Relaxed structures from a DFT study of Cu on La's site in La2O3 (P-3m1)

They can include metastable forms and reference structures, such as a clean host or a free molecule. Learned potentials proposed many of the starting structures, and made any amorphous part.

A periodic cell (CuLa47O72, charge +3, atomic moments summing to 0.9 μB), relaxed in r2SCAN with forces of up to 0.11 eV/Å left:
120
Lattice="-11.8058 -6.8161 0 0 -13.6322 0 -7.8705 0 12.2532" pbc="T T T"
O -11.794 -13.659 0.026
O -5.858 -10.26 0.05
O -9.852 -10.199 0.004
O -7.899 -6.817 0.044
O -1.932 -3.348 0.041
O -3.743 -13.5 0.151
O -10.018 -17.184 0.363
O -0.657 -12.774 0.774
La -3.999 -11.266 1.387
La -2.005 -1.274 1.444
La -9.8 -14.736 1.499
La -5.875 -14.733 1.519
La -11.789 -11.371 1.518
La -7.863 -11.364 1.518
La -9.788 -7.98 1.541
La -1.961 -8.007 1.479
La -5.907 -7.947 1.502
La -3.918 -4.579 1.503
La -7.813 -4.531 1.5
Cu -10.985 -17.733 1.919
O -11.769 -16.068 2.026
O -7.831 -15.88 2.14
O -1.955 -5.708 2.145
O -9.927 -5.613 2.062
O -9.826 -12.487 2.181
O -5.891 -12.468 2.157
O -11.789 -9.078 2.162
O -7.877 -9.093 2.174
O -3.948 -9.047 2.176
O -5.88 -5.685 2.156
O -3.936 -2.299 2.154
O -11.812 -18.188 3.558
O -3.755 -11.419 3.778
O -13.778 -7.788 3.801
O -13.714 -14.794 3.897
O -9.841 -14.771 3.913
O -9.815 -7.921 3.923
O -7.875 -4.554 3.912
O -5.882 -14.747 3.961
O -7.831 -11.368 3.982
O -11.806 -11.331 3.976
O -5.898 -7.968 3.951
O -3.917 -4.538 3.953
La -11.784 -15.929 4.592
La -7.854 -15.905 4.593
La -13.771 -12.52 4.581
La -9.823 -12.482 4.615
La -5.807 -12.464 4.577
La -7.863 -9.088 4.626
La -3.903 -9.092 4.578
La -11.821 -9.035 4.581
La -9.853 -5.661 4.597
La -5.887 -5.698 4.604
La -3.896 -2.252 4.596
La -13.709 -19.266 4.769
O -13.646 -17.087 6.045
O -9.939 -17.113 6.023
O -11.809 -6.661 6.007
O -15.649 -20.35 6.098
O -11.802 -13.669 6.117
O -5.769 -10.256 6.108
O -9.823 -10.179 6.102
O -13.799 -10.08 6.069
O -3.904 -6.861 6.066
O -7.873 -6.814 6.124
O -5.914 -3.423 6.116
O -7.867 -13.663 6.171
La -13.718 -14.712 7.605
La -9.831 -14.718 7.64
La -7.858 -11.374 7.638
La -15.786 -11.324 7.603
La -11.829 -11.293 7.562
La -9.779 -7.968 7.626
La -7.851 -4.611 7.611
La -5.966 -1.117 7.632
La -15.749 -18.157 7.694
La -5.859 -8.002 7.662
La -13.828 -7.928 7.666
La -11.767 -4.522 7.685
O -13.812 -12.447 8.222
O -9.871 -12.444 8.248
O -11.816 -9.014 8.225
O -15.65 -15.876 8.326
O -11.768 -15.878 8.33
O -5.88 -12.49 8.336
O -15.808 -9.05 8.297
O -7.828 -9.118 8.3
O -9.826 -5.696 8.302
O -5.882 -5.744 8.298
O -13.769 -5.638 8.334
O -7.898 -2.326 8.277
O -11.881 -11.324 9.973
O -13.69 -14.684 10.103
O -9.793 -14.703 10.138
O -7.878 -11.381 10.102
O -15.774 -11.327 10.067
O -9.79 -7.966 10.063
O -17.797 -7.91 10.147
O -13.848 -7.929 10.094
O -7.855 -4.601 10.072
O -11.771 -4.524 10.132
O -15.782 -18.12 10.187
O -17.69 -14.871 10.187
La -11.765 -15.901 10.732
La -15.605 -15.826 10.74
La -17.701 -12.551 10.742
La -13.823 -12.412 10.681
La -9.94 -12.37 10.697
La -15.809 -9.054 10.742
La -11.822 -9.039 10.688
La -9.828 -5.731 10.745
La -7.886 -2.386 10.686
La -17.704 -19.276 10.786
La -7.911 -9.138 10.822
La -13.763 -5.659 10.762
O -10.156 -10.143 12.104
O -13.759 -17.006 12.229
O -15.726 -13.612 12.238
O -11.795 -6.824 12.221
O -7.892 -0.077 12.243

A periodic cell (CuLa23O36, charge +4), relaxed in HSE06 with forces of up to 0.35 eV/Å left:
60
Lattice="7.8705 0 -6.1266 -3.9353 6.8161 -6.1266 3.9353 6.8161 6.1266" pbc="T T T"
O 3.936 9.046 -8.685
O 1.853 5.829 -8.46
O 5.853 5.629 -8.281
La 3.756 4.671 -7.737
La 5.834 7.876 -7.623
La 1.954 7.977 -7.469
O 5.681 3.453 -6.228
O 3.865 6.935 -6.237
O 2.064 10.1 -6.237
O 7.741 6.783 -6.087
O 0.115 6.88 -6.095
O 5.717 10.233 -6.111
O 7.798 13.58 -6.114
O 2.048 3.494 -6.024
O 7.151 0.792 -5.327
La 3.754 2.376 -4.656
La 5.713 12.337 -4.697
La 5.952 5.739 -4.578
La 7.813 9.102 -4.625
La -1.973 5.609 -4.54
La 1.956 5.652 -4.503
La 0.018 9.017 -4.542
La 3.874 9.079 -4.516
Cu 8.694 2.665 -4.192
O 7.882 4.315 -4.129
O -2.069 7.975 -4.013
O 7.781 11.398 -4.01
O -0.025 4.558 -3.879
O 3.996 4.638 -3.902
O 5.854 7.965 -3.904
O 3.793 11.35 -3.889
O 1.965 7.894 -3.82
O 3.975 2.272 -2.239
O 9.802 5.651 -2.18
O 7.827 9.172 -2.172
O -0.068 2.252 -2.125
O 6.037 5.716 -2.146
O -0.052 9.022 -2.123
O 1.862 12.599 -2.056
O 1.979 5.565 -1.982
O 3.911 9.125 -2.037
La 7.875 4.387 -1.586
La 9.71 7.963 -1.606
La -0.025 11.251 -1.56
La 1.97 1.228 -1.494
La 4.088 4.587 -1.533
La 5.864 8.007 -1.496
La 3.841 11.433 -1.481
La -0.042 4.517 -1.432
La 1.957 7.905 -1.438
O 3.985 6.756 0.038
O 1.909 10.314 0.049
O 8.038 7.029 0.245
O 1.8 3.188 0.41
La 2.006 5.657 1.505
La 5.843 5.774 1.58
La 3.863 9.117 1.556
O 1.897 7.937 2.111
O 3.964 4.496 2.177
O 5.84 8.03 2.211

A periodic cell (CuLa23O36, charge +1, net moment 1 μB), relaxed in HSE06 with forces of up to 0.35 eV/Å left:
60
Lattice="7.8705 0 -6.1266 -3.9353 6.8161 -6.1266 3.9353 6.8161 6.1266" pbc="T T T"
O 1.884 5.839 -8.475
O 3.891 9.025 -8.52
O 5.86 5.692 -8.305
La 3.856 4.568 -7.688
La 5.836 7.92 -7.648
La 1.987 7.96 -7.468
O 5.475 3.601 -6.186
O 3.842 6.898 -6.173
O 2.003 10.104 -6.167
O 0.105 6.835 -6.086
O 7.767 6.802 -6.081
O 5.75 10.219 -6.098
O 2.022 3.511 -6.02
O 7.07 0.776 -5.392
La 3.804 2.417 -4.693
La 5.826 12.373 -4.706
La 5.889 5.606 -4.611
La -2.013 5.677 -4.565
La 7.814 9.022 -4.593
La 1.906 5.68 -4.49
La 0.018 9.082 -4.548
La 3.899 9.081 -4.534
Cu 8.635 2.624 -4.264
O 7.895 4.403 -4.102
O -1.967 7.961 -3.997
O 7.821 11.319 -4.01
O -0.061 4.564 -3.87
O 5.837 7.896 -3.925
O 3.849 11.355 -3.918
O 3.887 4.621 -3.836
O 1.965 7.932 -3.823
O 4.015 2.235 -2.267
O 9.773 5.66 -2.15
O 7.798 9.057 -2.19
O -0.055 2.298 -2.107
O 5.957 5.634 -2.139
O -0.041 9.076 -2.109
O 3.941 9.114 -2.08
O 1.944 12.593 -2.098
O 1.913 5.628 -2
La 7.858 4.399 -1.601
La 1.962 1.242 -1.473
La 3.966 4.537 -1.479
La 5.864 7.914 -1.518
La 0.003 11.331 -1.532
La 3.903 11.427 -1.504
La -0.087 4.53 -1.385
La 1.955 7.946 -1.434
La 9.781 7.987 -1.442
O -0.029 13.47 -0.103
O 3.985 6.772 0.004
O 1.969 10.268 -0.016
O 2.008 3.292 0.167
O 7.899 6.971 0.217
La 1.976 5.668 1.546
La 5.901 5.792 1.57
La 3.87 9.138 1.569
O 1.943 7.947 2.139
O 3.968 4.559 2.207
O 5.833 8.047 2.217

A periodic cell (CuLa23O36), relaxed in HSE06 with forces of up to 0.16 eV/Å left:
60
Lattice="7.8705 0 -6.1266 -3.9353 6.8161 -6.1266 3.9353 6.8161 6.1266" pbc="T T T"
O 4.062 9.165 -8.609
O 5.909 5.75 -8.381
O 1.953 5.734 -8.275
La 2.013 8.019 -7.778
La 3.946 4.569 -7.654
La 5.909 7.965 -7.642
O 5.677 3.663 -6.281
O 4.02 6.957 -6.219
O 5.85 10.141 -6.228
O 2.125 10.166 -6.212
O 1.93 3.444 -6.087
O 7.847 6.813 -6.087
O -0.035 6.788 -6.026
La 0.069 9.046 -4.651
La 3.914 2.327 -4.576
La 1.895 5.649 -4.579
La 5.927 5.643 -4.639
La -2.019 5.689 -4.643
La 3.969 9.065 -4.617
La 7.886 9.073 -4.592
La 5.929 12.567 -4.604
Cu 8.714 2.767 -4.165
O -2.069 8.062 -4.081
O 7.924 4.424 -4.047
O 7.852 11.343 -3.957
O 3.983 11.356 -3.973
O 5.691 1.101 -3.945
O -0.041 4.533 -3.917
O 3.924 4.606 -3.911
O 2.002 7.899 -3.937
O 5.923 7.927 -3.941
O 0.022 9.024 -2.252
O 5.955 5.657 -2.205
O 9.83 5.683 -2.246
O 3.946 9.082 -2.159
O 7.877 9.069 -2.169
O 2.009 12.492 -2.2
O -0.01 2.269 -2.118
O 1.938 5.609 -2.054
O 3.859 2.335 -2.013
La 0.012 11.345 -1.553
La 7.917 4.547 -1.494
La 4.007 4.617 -1.525
La 1.982 7.94 -1.514
La 5.93 7.948 -1.522
La 9.845 7.946 -1.454
La 3.96 11.356 -1.528
La 1.89 1.081 -1.426
La -0.116 4.523 -1.439
O 0.002 13.328 -0.188
O 7.856 6.786 -0.061
O 3.961 6.807 -0.02
O 1.948 10.211 -0.004
O 1.761 3.295 0.396
La 2.022 5.722 1.5
La 5.973 5.713 1.529
La 3.942 9.109 1.541
O 3.994 4.529 2.075
O 1.989 7.965 2.191
O 5.902 7.966 2.205

A periodic cell (CuLa23O36, charge -1, net moment 1 μB), relaxed in HSE06:
60
Lattice="7.8705 0 -6.1266 -3.9353 6.8161 -6.1266 3.9353 6.8161 6.1266" pbc="T T T"
O 4.029 9.149 -8.469
O 1.967 5.711 -8.297
O 5.918 5.743 -8.343
La 2.035 8.003 -7.78
La 3.954 4.554 -7.654
La 5.905 7.981 -7.669
O 5.668 3.625 -6.278
O 3.981 6.916 -6.2
O 2.076 10.187 -6.176
O 5.888 10.152 -6.182
O 1.914 3.437 -6.103
O 7.885 6.837 -6.096
O -0.022 6.751 -6.047
La 3.926 2.298 -4.577
La 5.914 5.626 -4.623
La -1.993 5.715 -4.615
La 1.904 5.664 -4.593
La 0.046 9.075 -4.647
La 3.962 9.067 -4.628
La 7.877 9.066 -4.601
La 5.936 12.541 -4.614
Cu 8.692 2.76 -4.208
O -1.998 8.022 -4.074
O 5.714 1.076 -3.969
O 7.903 4.507 -4.039
O 1.995 7.917 -3.951
O 5.915 7.915 -3.951
O 7.875 11.34 -3.956
O 3.973 11.356 -3.98
O -0.028 4.529 -3.907
O 3.908 4.576 -3.915
O 5.912 5.647 -2.185
O 9.818 5.684 -2.211
O 0.021 9.05 -2.238
O 3.946 9.086 -2.184
O 7.86 9.059 -2.173
O 2.015 12.499 -2.191
O -0.012 2.269 -2.106
O 3.889 2.303 -2.06
O 1.935 5.645 -2.1
La 7.887 4.534 -1.528
La 3.944 4.576 -1.507
La 5.908 7.936 -1.527
La 1.977 7.955 -1.521
La 0.012 11.361 -1.541
La 3.966 11.36 -1.529
La 1.905 1.108 -1.417
La -0.071 4.519 -1.423
La 9.841 7.951 -1.448
O 0.004 13.34 -0.181
O 3.951 6.827 -0.017
O 7.827 6.81 -0.046
O 1.968 10.185 -0.018
O 1.903 3.392 0.208
La 2 5.706 1.515
La 5.962 5.711 1.53
La 3.934 9.106 1.546
O 3.989 4.552 2.118
O 1.985 7.968 2.208
O 5.89 7.969 2.21

A periodic cell (CuLa23O36, charge -2), relaxed in HSE06:
60
Lattice="7.8705 0 -6.1266 -3.9353 6.8161 -6.1266 3.9353 6.8161 6.1266" pbc="T T T"
O 1.95 5.639 -8.309
O 5.954 5.764 -8.316
La 1.907 7.899 -7.7
La 3.975 4.528 -7.639
La 5.955 7.98 -7.65
O 3.903 9.071 -7.395
O 5.649 3.504 -6.291
O -0.052 6.806 -6.128
O 6.188 10.273 -6.093
O 3.949 6.505 -6.028
La 3.957 9.064 -4.779
La 1.974 5.665 -4.656
La 0.005 9.187 -4.661
La 3.971 2.227 -4.583
La 5.86 5.578 -4.646
La -1.965 5.764 -4.605
La 7.892 9.093 -4.632
La 5.99 12.513 -4.62
Cu 8.661 2.746 -4.096
O 5.893 7.921 -4.074
O 1.983 7.986 -4.104
O 3.983 11.327 -4.091
O -0.026 4.539 -3.951
O -2.072 8.059 -3.976
O 5.81 1.06 -3.888
O 7.865 4.411 -3.941
O 3.904 4.478 -3.918
O 7.952 11.369 -3.933
O 1.933 5.742 -2.26
O 0.032 9.052 -2.25
O 3.944 9.073 -2.277
O 5.925 5.693 -2.229
O 9.771 5.71 -2.162
O 7.844 9.04 -2.225
O 2.04 12.489 -2.23
O 3.91 2.238 -2.129
O 0.002 2.287 -2.129
La 1.998 7.969 -1.587
La 5.891 7.952 -1.579
La 3.94 11.308 -1.576
La 1.925 1.107 -1.476
La 0.029 4.549 -1.485
La 3.899 4.556 -1.509
La 7.847 4.589 -1.512
La 9.846 7.99 -1.463
La 0.002 11.378 -1.51
O 0.058 13.363 -0.174
O 2.138 3.657 -0.138
O 3.926 6.871 -0.053
O 2.018 10.172 -0.066
O 0.055 6.796 -0.007
O 7.835 6.835 -0.041
O 5.814 10.192 -0.04
O 5.66 3.616 0.085
La 1.944 5.691 1.531
La 5.909 5.684 1.495
La 3.94 9.103 1.508
O 3.908 4.616 2.212
O 2.001 7.963 2.202
O 5.883 7.969 2.195

A periodic cell (CuLa23O36, charge -3, net moment 1 μB), relaxed in HSE06:
60
Lattice="7.8705 0 -6.1266 -3.9353 6.8161 -6.1266 3.9353 6.8161 6.1266" pbc="T T T"
O 1.947 5.604 -8.33
O 5.949 5.773 -8.314
La 3.969 4.53 -7.651
La 1.872 7.848 -7.658
La 5.949 8.061 -7.732
O 3.854 9.013 -7.344
O 5.607 3.49 -6.29
O -0.015 6.713 -6.162
O 6.16 10.285 -6.086
O 3.877 6.444 -6.021
La 3.943 9.076 -4.788
La 5.836 5.584 -4.657
La 7.891 9.078 -4.655
La 3.967 2.217 -4.56
La -1.956 5.724 -4.615
La 1.974 5.657 -4.642
La -0.004 9.241 -4.634
La 5.987 12.514 -4.631
Cu 8.736 2.775 -4.12
O 5.883 7.915 -4.101
O -2.028 7.997 -4.084
O 1.98 7.979 -4.113
O 3.976 11.332 -4.088
O 7.811 4.436 -4.027
O -0.019 4.533 -3.917
O 3.908 4.465 -3.886
O 7.953 11.362 -3.949
O 5.777 1.041 -3.846
O 7.831 9.044 -2.255
O 3.957 9.069 -2.286
O 1.949 5.737 -2.238
O 5.938 5.687 -2.237
O 9.732 5.792 -2.168
O 0.105 9.048 -2.244
O 2.031 12.488 -2.214
O 3.891 2.228 -2.076
O 0.011 2.309 -2.093
La 7.894 4.509 -1.591
La 5.899 7.94 -1.59
La 2.021 7.964 -1.573
La 3.927 11.306 -1.572
La 0.034 4.58 -1.469
La 3.924 4.552 -1.49
La 9.835 8.018 -1.457
La -0.07 11.385 -1.547
La 1.907 1.089 -1.445
O 0.002 13.358 -0.184
O 2.157 3.681 -0.095
O 3.981 6.897 -0.075
O 0.106 6.822 -0.007
O 7.84 6.913 0.006
O 2.055 10.16 -0.038
O 5.81 10.184 -0.02
O 5.658 3.622 0.1
La 1.933 5.678 1.546
La 5.939 5.706 1.485
La 3.95 9.105 1.525
O 3.956 4.689 2.193
O 2.015 7.984 2.196
O 5.88 7.975 2.233

A periodic cell (CuLa23O36, charge -4), relaxed in HSE06:
60
Lattice="7.8705 0 -6.1266 -3.9353 6.8161 -6.1266 3.9353 6.8161 6.1266" pbc="T T T"
O 1.957 5.579 -8.395
O 5.931 5.705 -8.264
La 5.99 8.048 -7.82
La 3.937 4.497 -7.669
La 1.882 7.79 -7.643
O 3.863 8.969 -7.361
O 5.538 3.435 -6.261
O 0.079 6.566 -6.232
O 3.759 6.405 -6.051
O 6.162 10.3 -6.125
La 3.917 9.107 -4.829
La 5.743 5.626 -4.67
La 7.873 9.063 -4.693
La 6.004 12.517 -4.664
La -1.932 5.609 -4.626
La 1.936 5.645 -4.617
La -0.014 9.261 -4.62
La 3.972 2.209 -4.531
O 7.696 4.67 -4.103
O -1.802 7.785 -4.146
O 5.848 7.933 -4.146
O 1.98 7.973 -4.12
O 3.984 11.346 -4.123
O 7.935 11.333 -3.97
O 3.868 4.451 -3.853
O 5.807 1.05 -3.839
Cu 9.112 3.005 -3.826
O -0.007 4.49 -3.847
O 7.812 9.026 -2.29
O 3.954 9.079 -2.329
O 1.932 5.723 -2.187
O 5.867 5.702 -2.226
O 0.165 9.094 -2.234
O 2.02 12.492 -2.202
O 9.683 5.833 -2.134
O 3.896 2.207 -2.009
O 0.009 2.29 -2.04
La 7.856 4.483 -1.685
La 2.038 7.965 -1.569
La 5.872 7.952 -1.597
La 3.932 11.309 -1.592
La -0.13 11.398 -1.62
La 3.907 4.537 -1.467
La 1.892 1.075 -1.387
La 0.025 4.558 -1.41
La 9.806 8.043 -1.44
O -0.007 13.344 -0.184
O 2.109 3.656 -0.071
O 0.106 6.922 -0.082
O 4.005 6.967 -0.079
O 7.81 6.984 0.026
O 2.12 10.138 0.002
O 5.794 10.163 -0.033
O 5.707 3.639 0.083
La 5.964 5.738 1.473
La 3.952 9.082 1.545
La 1.894 5.686 1.557
O 3.983 4.771 2.133
O 2.002 7.998 2.216
O 5.887 7.982 2.292

A periodic cell (CuLa23O36, charge +1, net moment 1 μB), relaxed in DD-RSH-CAM with forces of up to 0.19 eV/Å left:
60
Lattice="7.8705 0 -6.1266 -3.9353 6.8161 -6.1266 3.9353 6.8161 6.1266" pbc="T T T"
O 1.882 5.834 -8.48
O 3.896 9.024 -8.509
O 5.85 5.696 -8.303
La 3.853 4.566 -7.695
La 5.836 7.919 -7.648
La 1.995 7.953 -7.464
O 5.464 3.61 -6.184
O 3.838 6.904 -6.173
O 2.002 10.084 -6.165
O 0.114 6.844 -6.087
O 7.774 6.798 -6.077
O 5.744 10.234 -6.085
O 2.021 3.52 -6.018
O 7.094 0.764 -5.403
La 3.785 2.432 -4.704
La 5.825 12.372 -4.705
La 5.907 5.591 -4.604
La -2.009 5.682 -4.554
La 7.815 9.023 -4.586
La 1.907 5.686 -4.484
La 0.017 9.076 -4.544
La 3.907 9.077 -4.527
Cu 8.592 2.585 -4.282
O 7.913 4.396 -4.086
O -1.961 7.961 -3.98
O 7.825 11.32 -4.012
O -0.06 4.569 -3.869
O 5.846 7.89 -3.93
O 3.845 11.357 -3.924
O 3.891 4.633 -3.832
O 1.966 7.939 -3.819
O 4.022 2.23 -2.281
O 7.798 9.055 -2.191
O -0.064 2.301 -2.105
O 5.962 5.624 -2.138
O 9.772 5.658 -2.146
O -0.043 9.081 -2.105
O 3.948 9.122 -2.083
O 1.939 12.589 -2.106
O 1.912 5.634 -2.003
La 7.854 4.39 -1.598
La 1.969 1.25 -1.489
La 3.962 4.53 -1.482
La 5.86 7.905 -1.532
La 0.004 11.331 -1.539
La 3.9 11.435 -1.517
La -0.089 4.543 -1.402
La 1.96 7.956 -1.442
La 9.777 7.984 -1.437
O -0.013 13.471 -0.098
O 3.986 6.766 0
O 1.974 10.274 -0.023
O 2.008 3.27 0.167
O 7.909 6.988 0.23
La 1.976 5.673 1.551
La 5.896 5.8 1.576
La 3.859 9.145 1.576
O 1.939 7.944 2.146
O 3.964 4.555 2.209
O 5.822 8.05 2.211

A periodic cell (CuLa23O36, charge -1, net moment 1 μB), relaxed in DD-RSH-CAM with forces of up to 0.11 eV/Å left:
60
Lattice="7.8705 0 -6.1266 -3.9353 6.8161 -6.1266 3.9353 6.8161 6.1266" pbc="T T T"
O 4.027 9.15 -8.471
O 1.962 5.715 -8.294
O 5.922 5.735 -8.347
La 2.037 8.008 -7.78
La 3.955 4.554 -7.658
La 5.899 7.976 -7.671
O 5.67 3.633 -6.271
O 3.977 6.917 -6.201
O 2.072 10.189 -6.177
O 5.893 10.152 -6.177
O 1.906 3.44 -6.103
O 7.884 6.835 -6.096
O -0.028 6.748 -6.045
La 3.923 2.301 -4.575
La 5.918 5.632 -4.616
La -1.99 5.715 -4.614
La 1.902 5.662 -4.587
La 0.043 9.073 -4.638
La 3.956 9.068 -4.632
La 7.88 9.066 -4.592
La 5.941 12.542 -4.604
Cu 8.674 2.748 -4.216
O -1.996 8.02 -4.063
O 5.719 1.084 -3.966
O 7.9 4.504 -4.03
O 1.993 7.915 -3.95
O 7.877 11.34 -3.953
O 3.978 11.358 -3.982
O -0.028 4.525 -3.903
O 3.908 4.577 -3.916
O 5.912 7.921 -3.948
O 5.908 5.652 -2.187
O 9.822 5.687 -2.21
O 0.02 9.049 -2.235
O 3.945 9.08 -2.19
O 7.868 9.058 -2.172
O 2.022 12.507 -2.197
O -0.011 2.27 -2.111
O 3.889 2.304 -2.067
O 1.936 5.64 -2.108
La 7.884 4.536 -1.533
La 3.945 4.576 -1.516
La 1.971 7.95 -1.526
La 5.914 7.938 -1.531
La 9.845 7.948 -1.456
La 0.023 11.369 -1.545
La 3.963 11.356 -1.537
La 1.907 1.11 -1.426
La -0.067 4.521 -1.43
O 0.009 13.342 -0.174
O 3.951 6.824 -0.021
O 7.829 6.813 -0.044
O 1.972 10.173 -0.02
O 1.899 3.389 0.211
La 1.991 5.704 1.517
La 5.96 5.708 1.534
La 3.935 9.104 1.547
O 3.986 4.553 2.118
O 1.988 7.969 2.215
O 5.893 7.97 2.212

A periodic cell (CuLa23O36, charge -2), relaxed in DD-RSH-CAM with forces of up to 0.11 eV/Å left:
60
Lattice="7.8705 0 -6.1266 -3.9353 6.8161 -6.1266 3.9353 6.8161 6.1266" pbc="T T T"
O 1.944 5.64 -8.307
O 5.958 5.765 -8.315
La 1.908 7.899 -7.701
La 3.98 4.535 -7.639
La 5.962 7.979 -7.647
O 3.908 9.08 -7.407
O 5.639 3.509 -6.29
O -0.059 6.821 -6.127
O 6.209 10.268 -6.089
O 3.942 6.495 -6.026
La 3.961 9.061 -4.784
La 3.966 2.226 -4.575
La 5.854 5.575 -4.64
La 1.974 5.666 -4.648
La -1.959 5.773 -4.595
La 7.891 9.097 -4.625
La 0.007 9.184 -4.65
La 5.99 12.501 -4.612
Cu 8.618 2.725 -4.117
O 5.891 7.921 -4.079
O 1.99 7.989 -4.108
O 3.981 11.321 -4.096
O -0.026 4.539 -3.951
O 5.795 1.047 -3.882
O 7.873 4.437 -3.924
O 3.901 4.475 -3.916
O -2.05 8.06 -3.949
O 7.957 11.374 -3.927
O 1.934 5.745 -2.266
O 3.948 9.074 -2.287
O 5.921 5.697 -2.232
O 9.775 5.708 -2.157
O 0.036 9.048 -2.248
O 7.842 9.043 -2.228
O 2.043 12.485 -2.235
O 3.913 2.237 -2.131
O 0.003 2.285 -2.126
La 2.004 7.972 -1.596
La 5.89 7.954 -1.59
La 3.939 11.301 -1.584
La 1.936 1.1 -1.497
La 0.036 4.553 -1.502
La 3.896 4.552 -1.508
La 7.843 4.602 -1.515
La 9.838 7.991 -1.481
La 0.006 11.376 -1.505
O 0.069 13.349 -0.168
O 2.145 3.669 -0.132
O 3.929 6.879 -0.058
O 2.026 10.154 -0.069
O 0.055 6.789 -0.011
O 7.831 6.837 -0.044
O 5.801 10.193 -0.043
O 5.648 3.629 0.087
La 1.943 5.693 1.538
La 5.902 5.681 1.5
La 3.939 9.102 1.511
O 3.903 4.612 2.22
O 2 7.964 2.206
O 5.883 7.969 2.195

A periodic cell (CuLa23O36, charge -3, net moment 1 μB), relaxed in DD-RSH-CAM with forces of up to 0.14 eV/Å left:
60
Lattice="7.8705 0 -6.1266 -3.9353 6.8161 -6.1266 3.9353 6.8161 6.1266" pbc="T T T"
O 1.946 5.605 -8.333
O 5.954 5.778 -8.312
La 3.972 4.527 -7.661
La 1.86 7.84 -7.661
La 5.956 8.071 -7.734
O 3.848 9.01 -7.343
O 5.6 3.493 -6.283
O -0.014 6.707 -6.173
O 6.171 10.283 -6.085
O 3.865 6.433 -6.024
La 3.945 9.073 -4.786
La 5.825 5.585 -4.651
La 7.891 9.082 -4.652
La 3.966 2.216 -4.556
La -1.951 5.724 -4.606
La 1.974 5.652 -4.639
La -0.009 9.242 -4.624
La 5.989 12.513 -4.624
Cu 8.704 2.762 -4.141
O 5.881 7.914 -4.108
O -2.012 7.99 -4.069
O 1.982 7.981 -4.12
O 3.98 11.327 -4.099
O 7.809 4.462 -4.014
O 7.956 11.364 -3.953
O -0.022 4.533 -3.907
O 3.907 4.463 -3.886
O 5.782 1.043 -3.841
O 7.834 9.037 -2.26
O 3.96 9.067 -2.293
O 1.94 5.734 -2.244
O 5.943 5.683 -2.241
O 9.732 5.8 -2.159
O 0.112 9.045 -2.242
O 2.035 12.497 -2.215
O 3.888 2.227 -2.076
O 0.014 2.31 -2.089
La 7.9 4.51 -1.594
La 5.896 7.936 -1.598
La 2.029 7.961 -1.581
La 3.93 11.301 -1.584
La -0.069 11.384 -1.552
La 1.91 1.091 -1.453
La 0.033 4.58 -1.475
La 3.92 4.554 -1.497
La 9.837 8.026 -1.459
O 0.013 13.349 -0.18
O 2.159 3.7 -0.084
O 3.987 6.901 -0.076
O 0.113 6.821 -0.011
O 7.838 6.918 0.003
O 2.067 10.15 -0.036
O 5.799 10.179 -0.021
O 5.646 3.628 0.102
La 5.936 5.703 1.49
La 3.95 9.106 1.53
La 1.928 5.681 1.556
O 3.953 4.689 2.195
O 2.012 7.987 2.207
O 5.883 7.976 2.243

A periodic cell (CuLa23O36, charge -4), relaxed in DD-RSH-CAM:
60
Lattice="7.8705 0 -6.1266 -3.9353 6.8161 -6.1266 3.9353 6.8161 6.1266" pbc="T T T"
O 1.96 5.561 -8.406
O 5.929 5.706 -8.253
La 6.003 8.063 -7.824
La 3.94 4.499 -7.672
La 1.89 7.768 -7.645
O 3.865 8.965 -7.331
O 5.51 3.426 -6.249
O 0.105 6.528 -6.247
O 6.179 10.296 -6.124
O 3.735 6.372 -6.049
La 3.914 9.113 -4.826
La 5.721 5.622 -4.658
La 7.871 9.059 -4.689
La 6.01 12.51 -4.661
La -1.923 5.603 -4.619
La 1.933 5.646 -4.614
La -0.002 9.283 -4.612
La 3.976 2.204 -4.523
O 5.84 7.927 -4.156
O 7.7 4.733 -4.092
O -1.73 7.766 -4.126
O 1.979 7.976 -4.126
O 3.984 11.35 -4.13
O 7.941 11.333 -3.968
Cu 9.049 2.972 -3.912
O 5.799 1.037 -3.831
O 3.86 4.443 -3.841
O -0.006 4.486 -3.841
O 7.797 9.033 -2.297
O 3.956 9.078 -2.335
O 1.944 5.731 -2.194
O 5.856 5.705 -2.225
O 0.172 9.111 -2.241
O 2.018 12.476 -2.207
O 9.678 5.827 -2.126
O 3.9 2.2 -1.991
O 0.006 2.29 -2.032
La 7.853 4.482 -1.694
La 2.04 7.973 -1.576
La 5.865 7.953 -1.6
La 3.936 11.304 -1.594
La -0.141 11.401 -1.611
La 3.91 4.533 -1.466
La 9.787 8.048 -1.458
La 1.891 1.055 -1.414
La 0.041 4.572 -1.428
O 0.001 13.333 -0.18
O 2.114 3.679 -0.062
O 0.137 6.953 -0.097
O 4.012 6.98 -0.079
O 7.795 7.006 0.029
O 2.139 10.128 0.006
O 5.777 10.16 -0.033
O 5.694 3.666 0.093
La 5.961 5.74 1.479
La 3.951 9.08 1.544
La 1.896 5.695 1.564
O 3.977 4.78 2.147
O 2.003 8 2.222
O 5.888 7.987 2.295
